Calculated properties

L10 NiZn, +1% [110] uniaxial strain, lateral dimensions fixed by DFT-PBE (remark: without LO-TO splitting) -> highest optical phonon frequency at Γ 244 cm^-1
Nb2 O8 Ta1 V1 (P2/m, #10), +2% [100] uniaxial strain, lateral dimensions fixed by DFT-PBE -> uniaxial tensile stress (negative in compression) 3.963 GPa
alpha-lithium aluminate, uniaxial [1-100] strain of +2.4% by GW (G0W0@PBE) -> calculated energy gap 8.54 eV
Mn1 O6 Sn1 Ti2 (R3, #146) by DFT-PBEsol (remark: doubtful) -> electron effective mass 2.41 m_e
Cl1 Cr2 P1 (R3m, #160) by RPBE -> net magnetic moment μ 2.00 μB/atom
Al2 Lu1 O6 Y1 (I-42m, #121), at 20 GPa by DFT-r2SCAN -> calculated energy gap 4.36 eV
Co1 Fe1 Mn1 Sn1 (F-43m, #216), lattice fixed to that of MnFeCoGa by DFT-PBEsol -> net magnetic moment μ 1.01 μB/atom [experiment: unstrained Co1 Fe1 Mn1 Sn1 (alloy, F-43m): saturation moment per atom = 1.01 μB (SQUID magnetometry)]
Al1 Ga1 O6 Sc2 (P-6m2, #187) by RPBE -> electron effective mass 0.58 m_e